MgZnSe2 (magnesium zinc selenide) (R3m), (11-20) surface, 4.1 Å film
functional: GGA-PBEsol
E_vac − E_CBM: 3.39 eV

2H β-gallium(II) selenide, 2D slab, 1 layer
functional: r2SCAN+D3(BJ)
E_vac − E_CBM: 3.50 eV
expt.: GaSe (phase not stated): electron affinity 3.35 eV

Cd2PCl, (11-20)-cut slab, about 9 Å thick (on the ordered crystal's own axes)
functional: GGA-PBE
E_vac − E_CBM: 4.36 eV

low cristobalite (silicon dioxide), (100) surface, 10.2 Å film
functional: GGA-PBE
E_vac − E_CBM: 4.90 eV
expt.: SiO2 (phase not stated): electron affinity 0.9 eV

corundum-type indium(III) sulfide, (0001) surface, 8.8 Å film
functional: PBE0@PBE
E_vac − E_CBM: 4.44 eV

alpha-cadmium sulphate, (100) surface, 13.1 Å film
functional: GGA-PBE
E_vac − E_CBM: 4.81 eV

ZrSnS4 (zirconium tin sulfide), (110)-cut slab, about 8 Å thick ({100} on the underlying cubic axes)
functional: GGA-PBE
E_vac − E_CBM: 5.24 eV

stannic oxide, (110)-cut slab, about 7 Å thick
functional: GGA-PBEsol
E_vac − E_CBM: 5.35 eV

WSSe (P-3m1), 2D slab, 2 layers
functional: GGA-PBE
E_vac − E_CBM: 3.39 eV

bismuth sulfide iodide (Pnma), (010) surface, 8.3 Å film
functional: GGA-PBEsol
E_vac − E_CBM: 4.30 eV
expt.: BiSI (Pnma): electron affinity 4.3 eV (film, nanostructure, UPS ionisation energy minus optical gap)

ScGeSbTe4 (R3m), 2D slab, 1 layer
functional: LDA+SOC
remark: doubtful
E_vac − E_CBM: 4.80 eV

gallium sesquisulfide (Imm2), (100) surface, 9.1 Å film
functional: PW91
E_vac − E_CBM: 4.03 eV

lonsdaleite germanium, (0001) surface, 6.7 Å film, hydrogen-capped
functional: GGA-PBE
E_vac − E_CBM: 4.15 eV

W2MoS5Se (Cm), 2D slab, 1 layer
functional: PBE+D3(BJ)
remark: doubtful
E_vac − E_CBM: 3.99 eV

K2BiSbTe4 (C2/m), (010) surface, 8.9 Å film
functional: GGA-PBEsol
E_vac − E_CBM: 3.20 eV

AlN (Fm-3m), (110) surface, 8.6 Å film
functional: SCAN
E_vac − E_CBM: 3.30 eV
expt.: AlN (wurtzite, P63mc): electron affinity 1.9 eV (298 K)

Sc2Ge2S5 (P-3m1), 2D slab, 1 layer
functional: HSE06
E_vac − E_CBM: 4.81 eV

InGaSe2 (indium gallium selenide) (P-3m1), 2D slab, 2 layers
functional: PBE+D3(BJ)
remark: doubtful
E_vac − E_CBM: 4.73 eV

YScInN3 (yttrium scandium indium nitride) (Imm2), (100) surface, 10.0 Å film
functional: PBE0
E_vac − E_CBM: 3.14 eV

GaAl2As3 (gallium aluminum arsenide) (I-4m2), (100) surface, 8.0 Å film
functional: GGA-PBE
E_vac − E_CBM: 4.16 eV

CaFCl (P63/mmc), (11-20) surface, 3.9 Å film
functional: PBE+D3(BJ)
E_vac − E_CBM: 2.39 eV

WMoS2Se2 (Cm), 2D slab, 1 layer
functional: optB88-vdW
E_vac − E_CBM: 4.16 eV

monoclinic indium monoselenide (C2/m), 2D slab, 3 layers
functional: PBE0@PBE
E_vac − E_CBM: 3.48 eV
expt.: InSe (layered, R3m): electron affinity 4.45 eV (few layers)

2H-tungsten telluride, 2D slab, 3 layers
functional: RPBE
E_vac − E_CBM: 3.48 eV

theta-aluminum oxide, (001) surface, 21.9 Å film
functional: PBE0@PBE
E_vac − E_CBM: 2.97 eV
expt.: Al2O3 (amorphous): electron affinity 3 eV

wurtzite indium(III) antimonide (P63mc), (10-10) surface, 4.0 Å film
functional: WC
E_vac − E_CBM: 3.74 eV
expt.: InSb (F-43m): electron affinity 4.59 eV (300 K)

GaAlN2 (Pmc21), (010) surface, 16.5 Å film
functional: GGA-PBEsol
E_vac − E_CBM: 3.62 eV

lead(II) sulfide (P63mc), (10-10) surface, 14.2 Å film
functional: GGA-PBE
E_vac − E_CBM: 4.23 eV
expt.: PbS (Fm-3m): electron affinity 4.6 eV (300 K)

tin(II) sulfide (Pnma), (010) surface, 6.0 Å film
functional: PBE0@PBE
E_vac − E_CBM: 3.80 eV
expt.: SnS (Pnma): electron affinity 3.65 eV (single crystal, 300 K, XPS and IPES)

BAlP2 (R3m), (11-20) surface, 7.0 Å film
functional: GGA-PBEsol
E_vac − E_CBM: 4.65 eV

Cr2Cl3Br3, 2D slab
functional: RPBE+U
remark: doubtful
E_vac − E_CBM: 4.67 eV

tetragonal stannous oxide, 2D slab, 1 layer
functional: LDA
E_vac − E_CBM: 2.71 eV
expt.: SnO (P4/nmm): electron affinity 3.8 eV (printed film about 4 nm thick, UPS)